Simulation summary

* tetragonal GaInS2 in I4/mcm: LMBJ electron band mass 0.24 mₑ
* rhombohedral HgBe4S5 in R3m: PBEsol Debye temperature (elastic) 447.2 K
* full-Heusler Co2MnSi, +3% biaxial strain in the (110) plane: r2SCAN wavenumber of the lowest-lying optical phonon at the Brillouin zone centre (negative if imaginary) 244.8 cm-1
* trigonal Zn2MgO3 in P-3m1: MACE-MPA-0 (machine-learned potential) cell volume per atom 10.0 Å3/atom
* rhombohedral GaInPdBa in R3m: r2SCAN (ρλ)_ab 13.90 10⁻¹⁶ Ω m², ρλ along the c-axis 19.78 10⁻¹⁶ Ω m²
* orthorhombic Al4Re3MnY2C2 in Fmmm: PBEsol+SOC electronic density of states near the Fermi level (within about 0.4 eV) 0.540 states/eV per atom, maximum local spin moment 1.633 μB, maximum absolute local orbital moment 0.068 μB
* SrPb3S4 in R-3m, +1% uniaxial strain along [1-100], other dimensions held: PBEsol E_strain 0.786 meV per atom, uniaxial tensile stress (negative in compression) 0.959 GPa
* monoclinic TlLiMg2Se4 in Cm: r2SCAN cell volume per atom 26.8 Å3/atom
* Pd5Pb7 in I4mm: SG4 cell volume per atom 22.5 Å3/atom
* orthorhombic AuTa in Cmcm: PET-OMat-S (machine-learned potential) bulk modulus K 187 GPa
* tetragonal In2Ni3W in P4/mmm: PBEsol cell volume per atom 14.2 Å3/atom
* hexagonal Ni2Si3 in P63/mmc: PBEsol wavenumber of the lowest-lying optical phonon at the Brillouin zone centre (negative if imaginary) 101.9 cm-1, phonon-limited in-plane resistivity ρab at room temperature 7.799 uOhm cm, phonon-limited electrical resistivity ρc at room temperature 16.12 uOhm cm, λe-ph 0.360, electronic mean free path at room temperature 11.64 nm
* InGa3Te3S in P3m1, -1% biaxial strain in the (0001) plane: LDA calculated minimum direct energy gap 0.538 eV
* zircon-type lutetium vanadate in I41/amd, -1.2% uniaxial strain along [001]: PBEsol cell volume per atom 12.6 Å3/atom [experimental value: unstrained LuVO4 (I41/amd): volume = 12.80 Å³/atom (298 K, diffraction)]
* orthorhombic CaSr3Te4 in Cmmm: PBEsol cell volume per atom 34.9 Å3/atom
* orthorhombic PbGeO4 in Pnc2, on the lattice of SnGeO4: r2SCAN mean nearest-neighbour (NN) spacing 1.851 Å, average nearest-neighbor distance at the 6-coordinate Pb site 2.101 Å
* 4H-SnS2 in P63mc, -3.6% uniaxial strain along [11-20]: HSEsol calculated band gap 1.78 eV [experimental value: unstrained SnS2 (4-layer polytype, P63mc): band gap = 2.22 eV (optical absorption)]
* trigonal AlIn2NAs2 in P3m1: N12 enthalpy of formation -0.05 eV per atom
* tetragonal ZnLa2Ca in P4mm: PBEsol ρ0λ averaged over transport directions 14.57 10⁻¹⁶ Ω m², (ρλ)_ab 13.34 10⁻¹⁶ Ω m², ρλ along the c-axis 17.88 10⁻¹⁶ Ω m², Hill-averaged Poisson ratio 0.214, polycrystalline longitudinal elastic wave velocity vl 3.249 km s⁻¹, vt (polycrystal) 1.960 km s⁻¹
* tetragonal palladous oxide in P42/mmc, +3% uniaxial strain along [001], other dimensions held: r2SCAN mean nearest-neighbour (NN) spacing 2.061 Å, minimum first-shell distance around O 2.061 Å, first-shell O bond distance (max.) 2.061 Å
* RuPt in P4/mmm, +2.25% shear strain between [100] and [001]: PBEsol wavenumber of the lowest-lying optical phonon at the Brillouin zone centre (negative if imaginary) 159.0 cm-1
* Sn3S2Se4 in P3m1: rVV10 wavenumber of the lowest-lying optical phonon at the Brillouin zone centre (negative if imaginary) 21.42 cm-1
* Cu2ZnIn2S5 in Cm: LDA (remark: doubtful: it includes the strain energy of another functional's geometry) enthalpy of formation -0.63 eV per atom
* Ge9C in R3m: HSE06 calculated band gap 0.00 eV